Q: What does HSE12+SOC give for In₅B₂AsSb₆ (R3m)?
A: The computed band gap is 0.00 eV.

Q: What does DFT (r2SCAN) give for Zr₂CrN (P-3m1)?
A: The volume is 16.2 Å³ per atom.

Q: What does DFT (LDA) give for LiBa₂CuSb₂ (P-6m2) (remark: doubtful: it includes the strain energy of another functional's geometry)?
A: The formation energy is -0.81 eV per atom.

Q: What does DFT-PBEsol give for MgY₂GeO₆ (R-3) (remark: without LO-TO splitting)?
A: The highest zone-center phonon frequency is 710 cm⁻¹.

Task: estimate the DFT (r2SCAN) result for CuSn2 (Fm-3m).
Answer: lattice constant a 6.427 Å, density 7.529 g/cm³ and mean distance to the nearest neighbour 2.783 Å

Q: What does SCAN give for Te₂P₂Se (R-3m) (remark: doubtful: the gap is so narrow that the bands may be inverted)?
A: The hole mass (harmonic mean over directions) is 0.216 m_e.

Task: estimate the optB88-vdW result for Au₃Cu (I4/mmm) (+2.4% equibiaxial strain in (100)).
Answer: density of states within about 0.2 eV of the Fermi level 0.275 states/eV per atom, mean Fermi velocity 11.28 10⁵ m/s, energy relative to the unstrained cell 0.848 meV/atom and mean in-plane stress, positive in tension 0.389 GPa

Q: What does SevenNet-l3i5 (machine-learned potential) give for Hf₂GeN (P6₃/mmc)?
A: The shear modulus (Hill average) is 66.05 GPa, the Young's modulus (Hill average) is 176.5 GPa, the elastic constant C11 is 255.6 GPa, the elastic constant C12 is 131.9 GPa, the elastic constant C13 is 145.9 GPa and the elastic constant C33 is 253.8 GPa.

Task: estimate the PET-MAD-S 1.6 (machine-learned potential) result for KTlPb₂Cl₆ (R3) (+2% equibiaxial strain in (10-10)).
Answer: energy relative to the unstrained cell 1.660 meV/atom and mean in-plane stress, positive in tension 0.405 GPa

Task: estimate the hybrid DFT (HSE06) result for double perovskite Ba₂ScNbO₆ (Fm-3m) (remark: without LO-TO splitting).
Answer: highest zone-center phonon frequency 811 cm⁻¹

Task: estimate the DFT (LDA) result for Ir₃Co (Pm-3m) (in the unit cell of Ir₃Rh).
Answer: computed band gap 0.00 eV

Task: estimate the PET-OMAD-S (machine-learned potential) result for SrRh₂B₂ (Fddd).
Answer: formation energy -0.57 eV per atom

Task: estimate the revTPSS result for SrLaPt2Zn2 (P-3m1) (remark: doubtful).
Answer: density of states within about 0.2 eV of the Fermi level 0.562 states/eV per atom

Q: What does optB88-vdW give for CaNbNO₂ (I4cm)?
A: The volume is 12.7 Å³ per atom.

Task: estimate the DFT-PBEsol result for La₂InGe₃Al₄ (Amm2).
Answer: elastic Debye temperature 194.0 K

Task: estimate the DFT-PBEsol result for Si₂Ge₃ (R3m) (remark: without LO-TO splitting).
Answer: highest zone-center phonon frequency 466 cm⁻¹

Task: estimate the hybrid DFT (HSE06) result for BaAl2PtSi (I4mm) (on the lattice of BaMg2PtSi).
Answer: computed band gap 0.00 eV

Task: estimate the DFT-PBEsol result for ScZr₂ZnCu₂Al₃ (Amm2).
Answer: bulk modulus 116 GPa

Q: What does r2SCAN+rVV10 give for SnTe (R-3m) (+1.5% biaxial (0001) strain at constant perpendicular cell length)?
A: The energy relative to the unstrained cell is 4.335 meV/atom and the mean in-plane stress, positive in tension is 1.343 GPa.

Task: estimate the DFT (r2SCAN) result for BaSiF6 (R-3m).
Answer: lowest optical phonon at the zone centre (negative if imaginary) -26.24 cm⁻¹

Task: estimate the r2SCAN+rVV10 result for CuIn₃P₂Se₂ (P-4m2) (remark: doubtful: the gap is so narrow that the bands may be inverted).
Answer: mean electron effective mass 0.04 electron masses

Q: What does rSCAN give for CaInSnH (P3m1)?
A: The hole mass (harmonic mean over directions) is 0.113 m_e.

Task: estimate the DFT (r2SCAN) result for Pb2TiHfO6 (P4mm).
Answer: mean distance to the nearest neighbour 2.064 Å and lattice constant a 4.003 Å

Q: What does DFT (r2SCAN) give for In₅P₂As₃ (Cm)?
A: The lowest optical phonon at the zone centre (negative if imaginary) is 51.49 cm⁻¹.

Task: estimate the DFT (r2SCAN) result for Sr₂MnO₃ (Immm) (+0.5% [010] uniaxial strain).
Answer: volume 14.8 Å³ per atom

Q: What does hybrid DFT (HSE06) give for B₃N₂As (P3m1) (P = 4 GPa)?
A: The computed band gap is 0.00 eV.

Q: What does DFT (r2SCAN) give for ScZrZn (P4/nmm) (in the unit cell of ScZrAl)?
A: The density of states within about 0.2 eV of the Fermi level is 1.066 states/eV per atom, the Drude plasma energy (mean over directions) is 3.619 eV, the Drude plasma energy (in the basal plane) is 4.014 eV, the Drude plasma energy (along c) is 2.659 eV, the resistivity times mean free path, ρλ (mean over directions) is 12.49 10⁻¹⁶ Ω m² and the resistivity times mean free path, ρλ (in the basal plane) is 10.06 10⁻¹⁶ Ω m².

Task: estimate the rVV10 result for Ti₅S₂Se₆Te₂ (P3m1) (-1% equibiaxial strain in (0001)).
Answer: volume 22.8 Å³ per atom

Task: estimate the SevenNet-0 (machine-learned potential) result for LiTaNb₂O₈ (Cm).
Answer: transverse speed of sound in a polycrystal 2.796 km/s and elastic Debye temperature 388.2 K

Q: What does DFT (r2SCAN) give for 3C-SiC (F-43m)?
A: The volume is 10.3 Å³ per atom.
Experiment gives it a volume of 10.35 Å³/atom (diffraction).

Task: estimate the DFT-PBEsol result for Ti₂Ir (I4/mmm).
Answer: elastic Debye temperature 420.3 K

Task: estimate the DFT (r2SCAN) result for Sc₄PAsBi₂ (P2/m) (+3.6% [010]/[001] shear strain).
Answer: mean distance to the nearest neighbour 2.760 Å, shortest distance from P to its first shell of neighbours 2.689 Å and longest distance from P to its first shell of neighbours 2.725 Å